Calculated properties

carbon disulfide (No. 136), under an applied pressure of 2 GPa by HSE06+D3 → mean atomic volume 23.4 A^3/atom
AlPtZr (No. 189) by OFR2 (remark: doubtful: it relaxed to a cell whose proportions differ from the given one's by over 8%) → heat of formation -1.09 eV per atom
Mo2TiSi3C6 (No. 156) by DFT-HSE06 (remark: doubtful: it includes the strain energy of another functional's geometry) → heat of formation 0.04 eV per atom
iron monoboride (No. 187), uniaxial [1-100] strain of +1.5% by HSE12s (remark: doubtful: the run may have ended in a false, metastable or unconverged electronic or spin state) → electronic density of states near the Fermi level (within about 0.2 eV) 0.288 states/eV per atom, ⟨vF⟩ 5.401 10⁵ m/s, energy relative to the unstrained structure 2.521 meV/atom, σ (uniaxial, tension positive) 6.896 GPa
Ti2CrPt9 (P4/mmm), -3% biaxial strain in the (110) plane by PBEsol+DMFT → largest long-lived d-shell local moment in the paramagnetic state 3.769 Bohr magnetons, largest instantaneous d-shell magnetic moment 3.951 Bohr magnetons
AuMgBa (No. 189), uniaxial [11-20] strain of +3% by DFT-HSE06 (remark: doubtful: the cells may differ in a second way, such as a distortion that only some of them made, so their differences needn't come from the stated change) → electronic density of states near the Fermi level (within about 0.2 eV) 0.582 states/eV per atom
NbVO5 (No. 129), uniaxial [100] strain of +1.5%, laterally clamped by HSE06+D3(BJ) → calculated minimum direct band gap 2.746 eV
FeRbCl3 (No. 221), uniaxial [001] strain of +0.75% by SCAN+rVV10 (remark: doubtful: the cells may be in different spin or electronic states, so their differences needn't come from the stated change) → calculated Eg 0.88 eV
Ni4Co3Hf2 (No. 12), (010) in-plane biaxial strain of -2.4% by DFT-PBEsol → mean atomic volume 11.9 A^3/atom
Ti3W5 (Im-3m) by r²SCAN+D3(BJ)-ATM → electronic density of states near the Fermi level (within about 0.2 eV) 1.253 states/eV per atom
BiRb3As6Se12 (No. 147), in the unit cell of K3BiAs6Se12 by DFT-r2SCAN (remark: doubtful) → hole effective mass (harmonic mean over directions) 1.506 m₀
TiNiGa (P-62m) by DFT-r2SCAN → a 6.702 angstrom, unit-cell parameter c 3.157 angstrom, ρ 7.151 g/cm3, mean distance to the closest neighbouring atom 2.482 angstrom [measured: a = 6.798, c = 3.167 Å (diffraction)]
calcium thiosilicate (No. 11) by vdW-DF-C09 (remark: doubtful: it includes the strain energy of another functional's geometry) → heat of formation -1.83 eV per atom
TiHfSr2Se6 (No. 99), under an applied pressure of 0.5 GPa by DFT-HSE06 → electronic density of states near the Fermi level (within about 0.2 eV) 0.079 states/eV per atom
Cd3Hg2S4Se (No. 119) by DFT-r2SCAN → average electron effective mass 0.08 m₀
SnPb3S4 (No. 2), C2/m ordered phase, 42% dissimilar pairs by HSEsol → calculated Eg 0.44 eV
rock-salt rubidium chloride (No. 225) by GW (G₀W₀@PBE) → calculated minimum direct band gap 7.842 eV [measured: band gap = 8.2 eV (rocksalt, 80 K, direct, Γ15(3/2)-Γ1 interband threshold, optical absorption)]
GaCoRuTa (No. 216), (111) in-plane biaxial strain of -2% by DFT (LDA) → magnetization M 0.15 μ_B/atom
CdZnSbN3 (No. 8) by DFT-r2SCAN (remark: doubtful: the gap is so narrow that the bands may be inverted) → average electron effective mass 0.05 m₀
Sc4As3S (No. 65) by DFT-PBEsol → lowest zone-centre optic mode frequency (negative when imaginary) 112.9 cm-1
Ni6AlZr (No. 123) by DFT-r2SCAN → electronic density of states near the Fermi level (within about 0.2 eV) 0.789 states/eV per atom, Voigt–Reuss–Hill shear modulus 82.65 GPa, E_VRH 217.1 GPa, C11 330.4 GPa, C12 91.28 GPa, C13 158.9 GPa
AlZnY (No. 194) by HISS → electronic density of states near the Fermi level (within about 0.4 eV) 0.437 states/eV per atom
NbMoAlC (P-3m1) by DFT-PBEsol → lowest zone-centre optic mode frequency (negative when imaginary) 83.94 cm-1
KHCl2 (No. 166) by DFT (LDA) → average electron effective mass 0.49 m₀